Calculated properties

1T-TaSe2 (space group P-3m1) by rev-vdW-DF2 => electronic DOS in a window of about ±0.2 eV centered on the Fermi energy 0.513 states/eV per atom, average electron speed at the Fermi level 5.348 10⁵ m/s
orthorhombic Cd<sub>2</sub>MgSeTe<sub>2</sub> (space group Imm2, No. 44) by optB88-vdW => atomic volume 32.8 Å³ per atom
orthorhombic SnSbSe (space group Pmn2<sub>1</sub>, No. 31) by DFT-LDA => computed energy gap 0.00 eV
rhombohedral Na<sub>2</sub>PbCdCl<sub>6</sub> (space group R3, No. 146), +1% uniaxial strain along [1-100] by r²SCAN => atomic volume 26.7 Å³ per atom
hexagonal Lu<sub>2</sub>CN<sub>2</sub>O<sub>2</sub> (space group P6<sub>3</sub>/mmc, No. 194) by GGA-PBEsol => long-wavelength index of refraction (isotropic average) 2.061, optical birefringence (extraordinary minus ordinary) 0.336
tetragonal IrAlCu<sub>2</sub> (space group P4mm, No. 99) by GGA-PBEsol (remark: without LO-TO splitting) => highest phonon wavenumber at q = 0 (without LO–TO splitting) 345 cm-1
monoclinic Cd<sub>2</sub>Zn<sub>2</sub>SeTe<sub>3</sub> (space group Cm, No. 8) by r2SCAN+D4 (remark: doubtful: it includes the strain energy of another functional's geometry) => heat of formation -0.58 eV atom⁻¹
tetragonal CuAlSe<sub>2</sub> (space group P4<sub>2</sub>/m, No. 84), +2.25% biaxial strain in the (001) plane by SOGGA (remark: without LO-TO splitting) => highest phonon wavenumber at q = 0 (without LO–TO splitting) 431 cm-1
trigonal Sr<sub>3</sub>FeNb<sub>2</sub>O<sub>9</sub> (space group P-3m1, No. 164) by r²SCAN => atomic volume 12.8 Å³ per atom
tetragonal PbCd<sub>2</sub>Hg<sub>2</sub>Se<sub>5</sub> (space group I-4m2, No. 119) by SCAN0 => computed energy gap 1.38 eV
orthorhombic Cu<sub>2</sub>CdPbS<sub>2</sub>Se<sub>2</sub> (space group Fmm2, No. 42), on the lattice of Cu2CdVS2Se2 by r²SCAN => lowest ω<sub>opt</sub>(Γ) (< 0 if imaginary) 23.26 cm-1
orthorhombic K<sub>2</sub>V<sub>2</sub>Br<sub>5</sub>Cl (space group Amm2, No. 38) by r²SCAN (remark: not the ground state) => computed energy gap 1.61 eV
monoclinic Li<sub>2</sub>InAlSe<sub>2</sub>S<sub>2</sub> (space group C2, No. 5) by r2SCAN50 => computed energy gap 5.59 eV
rhombohedral HgCdSTe (space group R3m, No. 160) by r2SCAN+D3(BJ) (remark: doubtful: it includes the strain energy of another functional's geometry) => heat of formation -0.39 eV atom⁻¹
tetragonal YLuV<sub>2</sub>Se<sub>8</sub> (space group I-4, No. 82), -0.75% biaxial strain in the (001) plane by PET-MAD-S 1.6 (machine-learned potential) (remark: without LO-TO splitting) => highest phonon wavenumber at q = 0 (without LO–TO splitting) 349 cm-1
cubic ZnY<sub>2</sub>O<sub>4</sub> (space group Fd-3m, No. 227) by GGA-PBEsol => static dielectric constant ε<sub>0</sub> 17.8
orthorhombic TiPtSi (space group Pnma, No. 62) by GGA-PBEsol => compression modulus 206 GPa
PtNi2Si4 (space group R-3m) by HSEsol => elastic stiffness constant C<sub>33</sub> 422.4 GPa, elastic stiffness constant C<sub>44</sub> 93.06 GPa, VRH Poisson's ratio 0.330, longitudinal acoustic velocity (polycrystalline average) 6.219 km s⁻¹, aggregate shear-wave velocity V<sub>S</sub> 3.133 km s⁻¹, Debye temperature (elastic) 442.4 K
tetragonal KLiO (space group P4/nmm, No. 129) by RPA@r2SCAN => heat of formation -1.60 eV atom⁻¹
cubic Zr<sub>3</sub>MnO (space group Pm-3m, No. 221), -2% uniaxial strain along [110] by PBEsol+U => net magnetization 0.73 μB/atom
triclinic GaPOSe<sub>2</sub>S (space group P1, No. 1) by GGA-PBEsol => computed energy gap 2.05 eV
orthorhombic BeCu<sub>2</sub>Br<sub>2</sub>Cl<sub>2</sub> (space group Fmm2, No. 42) by r²SCAN => electron effective mass 0.33 m_e
tetragonal Pd<sub>4</sub>AuCu (space group P4/mmm, No. 123) by PET-MAD-S 1.6 (machine-learned potential) => lowest ω<sub>opt</sub>(Γ) (< 0 if imaginary) 62.54 cm-1
LaCu2SnGe (space group I4mm) by r²SCAN => ρ<sub>0</sub> × λ (∥ c) 14.88 10⁻¹⁶ Ω m²
tetragonal HfTaN<sub>2</sub> (space group I4<sub>1</sub>/amd, No. 141) by HSE => computed energy gap 0.00 eV
R-Nb<sub>2</sub>O<sub>5</sub>, -2% uniaxial strain along [010] by r²SCAN => atomic volume 13.9 Å³ per atom; vs lab value: unstrained Nb2O5 (C2/m): volume = 14.64 Å³/atom (diffraction)
tetragonal BSi<sub>2</sub>As (space group I-42d, No. 122) by r²SCAN => a-axis length 5.084 angstrom, c-axis lattice parameter 10.04 angstrom, density ρ 3.631 g/cc, average nearest-neighbor distance 2.117 angstrom
orthorhombic Ga<sub>5</sub>P<sub>3</sub>As<sub>2</sub> (space group Imm2, No. 44) by GGA-PBEsol (remark: doubtful) => static dielectric constant ε<sub>0</sub> 13.9
rhombohedral Ca<sub>3</sub>Zn<sub>3</sub>BiP<sub>2</sub>H<sub>3</sub> (space group R3, No. 146) by GGA-PBEsol => heat of formation -0.61 eV atom⁻¹
TiWV2Ge2 (space group P4mm) by OFR2 => atomic volume 14.5 Å³ per atom
MgYCuZn (space group F-43m) by r²SCAN => lowest ω<sub>opt</sub>(Γ) (< 0 if imaginary) 97.59 cm-1
monoclinic SnGe<sub>4</sub>Se<sub>2</sub>Te<sub>3</sub> (space group Cm, No. 8) by r²SCAN => polycrystalline shear modulus in the Voigt-Reuss-Hill approximation 20.51 GPa, E<sub>Hill</sub> 50.38 GPa, VRH Poisson's ratio 0.228, longitudinal acoustic velocity (polycrystalline average) 3.180 km s⁻¹, aggregate shear-wave velocity V<sub>S</sub> 1.887 km s⁻¹